When copper gallium diselenide (P3m1) is calculated with PBEsol, the computed band gap is 0.0 eV. As measured, CuGaSe2 (chalcopyrite, I-42d) has a band gap of 1.73 eV (low temperature). We ran PBEsol on ordered Hf0.5Zr0.5SiO4 (C222) and found that its computed smallest direct gap is 3.555 eV. We ran PBE on iron aluminate spinel and found that its largest spin moment on one atom is 3.480 μB. When chalcopyrite ZnSnP2 (I-42d) (+1.5% uniaxial strain along [001]) is calculated with PBE0@PBE, the computed smallest direct gap is 2.226 eV. Measurements on ZnSnP2 (chalcopyrite, I-42d) find a band gap of 1.45 eV (300 K, direct, undoped). We ran r²SCAN on K2TaSbO6 (Fm-3m) (at 9 GPa) and found that its computed smallest direct gap is 3.415 eV. We ran PBE0 on HfTiS4 (Pc) and found that its computed band gap is 1.8 eV. We ran PBE on ordered W0.75Mo0.25 (R-3m) (remark: doubtful: it includes the strain energy of another functional's geometry) and found that its energy of formation is 0.0 eV per atom. When Pt3NiSi4 (Cmc21) (-2% biaxial strain in the (001) plane) is calculated with PBEsol, the longest distance from Ni to its first shell of neighbours is 2.882 Å and the strain normal to the (001) plane is 1.931 %. We ran r²SCAN on ScAlN2 (R-3m) (R-3m order with 12% unlike pairs) and found that its volume is 10 Å³ per atom. We ran r²SCAN on ordered NiIn1.25Ga0.75 (P-43m) (remark: doubtful) and found that its density of states within about 0.4 eV of the Fermi level is 0.384 states/eV per atom. When a sheet of HfZrS2Se2 (-1% biaxial strain in its plane) is calculated with WC, the electron affinity is 5.5 eV. When Mg6SeTe5 (Cmmm) (+2.4% equibiaxial strain in (001)) is calculated with PBEsol, the energy relative to the unstrained cell is 9.024 meV/atom and the mean in-plane stress, positive in tension is 2.278 GPa. When Sc2InN3 (P-3m1) is calculated with PBE, the volume is 12 Å³ per atom. We ran PBE on L10 PtPd and found that its bulk modulus is 211 GPa. We ran PET-OMat-S (machine-learned potential) on FePtSi4 (R-3m) and found that its bulk modulus is 153 GPa. We ran PBEsol on HfFe6Ge6 (P6/mmm) (spins ferromagnetic) and found that its lattice constant a is 4.965 Å, its lattice constant c is 7.951 Å, its density is 9.287 g/cm³ and its mean distance to the nearest neighbour is 2.479 Å. Experiment gives HfFe6Ge6 (P6/mmm) a = 5.025, c = 8.015 Å (diffraction).